TiNbGaC (P-3m1), point defect Nb(Ga)⁰, pure-element reservoirs, 32-atom supercell; r2SCAN; E_f: 1.81 eV
Pd2GeO6, point defect N(O) (next to 2 Ge and 1 Pd) in a sheet, substituted fraction x = 1/30; HSE06 (remark: doubtful); valence band maximum below the vacuum level: 9.15 eV
AuAlS2(10-10) surface (R-3m), slab thickness = 10.2 Å; PBEsol; valence band maximum below the vacuum level: 5.69 eV
AlBP2(100) surface (Pmn2_1), slab thickness = 15.5 Å; HISS; valence band maximum below the vacuum level: 5.78 eV
Ti2MoAu (Fm-3m); PBEsol; elastic tensor component C44: 71.61 GPa; ν (Hill average): 0.344; polycrystalline longitudinal elastic wave velocity vl: 5.117 km/s; polycrystalline transverse sound velocity: 2.496 km/s; θD^el: 333.8 K
Ca2Ir4ZnGa3 (P-4m2), point defect Vac(Ir)⁰ (site 2 of 3), 40-site supercell; vdW-DF-cx; density of states within about 0.4 eV of the Fermi energy: 0.404 states/eV per atom
Ba2PtCuZn6 (R-3m); r2SCAN; enthalpy of formation: -0.34 eV per atom
Mg3IrAu2(110) surface (P4/mmm), slab thickness = 4.4 Å; HSE03 (remark: doubtful: it includes the strain energy of another functional's geometry); γ_surf: 1.16 J/m2
Zr3Ni4Si4 (Immm); PBEsol; density of states within about 0.4 eV of the Fermi energy: 0.414 states/eV per atom
As2Se3 (diarsenic triselenide) (P-3m1); rVV10; atomic volume: 24.6 Å^3/atom; vs measured: As2Se3 (P21/c): volume = 25.93 Å³/atom (diffraction)
YNi4Sb2 (P42/mnm), neutral Sb vacancy, 28-atom cell; HSEsol; density of states within about 0.4 eV of the Fermi energy: 0.491 states/eV per atom
Hf3SnSe6Te2, point defect As(Te) (next to 3 Hf) in a sheet, substituted fraction x = 1/6; HISS; density of states within about 0.4 eV of the Fermi energy: 0.126 states/eV per atom